Computed values

- Cu1 Ni1 O4 (Imma), (110)-oriented surface, 4.0-Å-thick slab: r²SCAN (remark: doubtful) near-Fermi-level density of states (DOS, window half-width ≈ 0.2 eV) 0.364 states/eV per atom, spin polarisation near the Fermi level -99.81 %
- Cu1 Ir2 (I4/mcm), (101)-oriented surface, 5.3-Å-thick slab: PW91 near-Fermi-level density of states (DOS, window half-width ≈ 0.2 eV) 1.218 states/eV per atom
- Mo1 Ni1 Si1 (F-43m): r²SCAN near-Fermi-level density of states (DOS, window half-width ≈ 0.2 eV) 0.427 states/eV per atom, Fermi velocity averaged over the Fermi surface 1.764 10⁵ m/s, spin polarisation near the Fermi level 37.37 %, largest local spin magnetic moment μ_spin 1.421 μ_B
- Ca2 F6 Sr1 (C2/m): PBE+D3(BJ) volume 14.6 Å³ per atom
- body-centered cubic Au, neutral Au vacancy, relative to the pure elements, supercell of 32 atoms: EAM (force field) E_f 0.98 eV [observed: Au (Fm-3m): vacancy formation energy 94.5 kJ/mol]
- YNbO4 (P2/c): WC calculated electronic band gap 3.37 eV [observed: YNbO4 (monoclinic fergusonite, C2/c): band gap 4.55 eV (powder, UV-vis diffuse reflectance)]
- Al1 O4 Ta1 (I41md), (110)-oriented surface, 6.9-Å-thick slab: DFT-LDA IP 8.23 eV
- β-Si3N4 (P63/m), neutral O at an interstitial site, 28-atom simulation cell, N-rich chemical potentials: GGA-PBEsol E_f 1.42 eV
- Hf1 N2 Zr1 (P-6m2): PET-OMAD-S (machine-learned potential) (remark: without LO-TO splitting) highest optical phonon frequency at Γ 636 cm⁻¹
- Ni1 Pd1 Si2 (Pmn21), (100)-oriented surface, 11.9-Å-thick slab: GGA-PBE specific surface energy 1.47 J m⁻²
- Al1 N3 Sc1 Y1 (P3m1), (11-20)-oriented surface, 4.8-Å-thick slab: PET-OMAD-S (machine-learned potential) specific surface energy 2.49 J m⁻²
- Mg1 Pb2 (P-6m2), Bi at the Pb position (next to 6 Mg and 6 Pb), substituted fraction x = 1/16: GGA-PBEsol (remark: doubtful) near-Fermi-level density of states (DOS, window half-width ≈ 0.4 eV) 0.436 states/eV per atom
- InGaP2 (P3m1), neutral P-on-Ga antisite (site 1 of 3), 36-atom cell, from the pure elements: MACE-MPA-0+D3(BJ) (machine-learned potential) E_f 2.11 eV
- Hg1 Te2 Zn1 (R3m): r²SCAN (remark: doubtful: it includes the strain energy of another functional's geometry) formation energy -0.37 eV/atom
- Ta3NbC4 (P-6m2), neutral Ta-on-Nb antisite, 32-atom cell, from the pure elements: MS2 (remark: doubtful: it includes the strain energy of another functional's geometry) E_f -0.19 eV
- NbWSe2Te2 (P3m1), neutral Nb-on-W antisite, 24-atom cell, from the pure elements: GGA-PBEsol (remark: doubtful: it includes the strain energy of another functional's geometry) E_f -1.19 eV
- Nb1 Se1 Te1 (P63mc), freestanding sheet, 2 monolayers: rev-vdW-DF2 cleavage energy 0.42 J m⁻²
- zinc-blende SiGe: GGA-PBE calculated electronic band gap 0.65 eV [observed: Si0.5Ge0.5 (alloy, amorphous): optical gap 1.45 eV (film, hydrogenated a-Si,Ge:H, about 50 at.% Ge, glow discharge, Tauc plot)]
- marshite (CuI): PET-MAD-S 1.6 (machine-learned potential) volume 27.2 Å³ per atom [observed: volume 29.08 Å³/atom (diffraction)]
- chalcopyrite CuInTe2, (110)-oriented surface, 4.4-Å-thick slab: HSE calculated min. direct gap 1.792 eV [observed: bulk CuInTe2 (I-42d): band gap 1.06 eV]
- Bi3SbTe6 (Cm), As substituting for Te (site 1 of 6), 1 in 18: PBE+D3(BJ) a-axis length 7.508 Å, b-axis length 4.319 Å, lattice constant c 20.20 Å, average distance from the dopant site to its 3 nearest neighbors 2.844 Å, ΔV_atom/V_atom -1.969 %
- Al6 La1 Y1 (P-6m2), (11-20)-oriented surface, 12.9-Å-thick slab: GGA-PBEsol near-Fermi-level density of states (DOS, window half-width ≈ 0.2 eV) 0.483 states/eV per atom
- I1 Li1, (110) surface slab, slab thickness of about 11 Å: PBE+D3(BJ)+SOC IP 5.35 eV
- lautite (CuAsS), (001)-oriented surface, 5.4-Å-thick slab: GGA-PBEsol near-Fermi-level density of states (DOS, window half-width ≈ 0.2 eV) 0.300 states/eV per atom